Computed values

At the r2SCAN+U level, CoKO2 (P-3m1, No. 164) shows a volume of 11.1 Å³/atom. When CoKO2 (P4/nmm) is measured, the volume is 14.36 Å³/atom (diffraction). According to r2SCAN+U, Cr2O5Sr3 (Immm, No. 71) has a formation energy of -2.64 eV/atom. According to r2SCAN+D4, C3H3PN2 (Cm, No. 8) has a calculated band gap of 4.38 eV. According to PBE, Cs2EuMg2Te4 (Ima2) has a volume of 42.8 Å³/atom.